Computed values

## SnGe₁₁ (P3m1, no. 156)
GFN1-xTB (tight binding) results
atomic volume: 24.9 Å^3/atom

## TiVF6Cl2 (Fm-3m)
LAK results
magnetic moment per atom: 0.24 μ_B/atom

## TaSn₄S₁₀ (P3̄m1, no. 164), uniaxial strain ε = +0.8% along [11̄00]
rVV10 results
cell parameter a: 3.695 Å
cell length c: 29.27 Å
volumetric mass density: 4.709 g/cm^3
average distance from each atom to its closest neighbor: 2.594 Å
shortest S–neighbor distance in the first coordination shell: 2.552 Å
longest center-to-vertex distance in the S coordination polyhedron: 2.617 Å

## B2 YAu (Pm3̄m, no. 221)
DFT-PBE results
atomic volume: 23.4 Å^3/atom
experiment: volume 22.54 Å³/atom (diffraction)

## SrCa₂F₆ (P3̄m1, no. 164)
DFT-PBE results
atomic volume: 14.9 Å^3/atom

## BaCaPb₂O₆ (P4/mmm, no. 123)
DFT (r2SCAN) results
remark: doubtful: it includes the strain energy of another functional's geometry
formation energy from the elements: -1.82 eV/atom

## WMo₃Se₈ (Pmm2, no. 25), ε_biax = +1.5% in the (010) plane
r²SCAN+rVV10 results
harmonic mean of the directional hole effective masses: 0.830 m_0

## Cs2Pb2Br3I3 (Pmm2)
DFT-PBE results
electron effective mass m*: 0.26 m_0